Calculated properties

formula & symmetry & case & theory & remark & average volume per atom [Å^3/atom] & experimental value \\
\hline
Cu₆CSe & P6̄m2 & - & PBEsol & - & 12.4 & - \\
AlGaSc₂O₆ & P6̄m2 & - & PBEsol & - & 10.6 & - \\
SnPbCsF₅ & Fmmm & - & LDA & - & 18.5 & - \\
Ni₂FeMo & Pmmm & - & PBEsol & - & 11.7 & - \\
Ta₂CN & Pmma & - & PET-OMAD-S (machine-learned potential) & - & 10.8 & - \\
SnC (tin monocarbide) & P3m1 & at p = 4.5 GPa & PBE & - & 15.9 & - \\
rocksalt vanadium(II) oxide & Fm3̄m & - & r2SCAN & not the ground state; doubtful & 9.1 & volume = 8.57 Å³/atom (diffraction) \\
β-trisilicon tetranitride & - & at p = 2.5 GPa & MACE-MPA-0 (machine-learned potential) & - & 10.5 & Si3N4 (P63/m) at ambient pressure: volume = 10.39 Å³/atom (150 K, diffraction) \\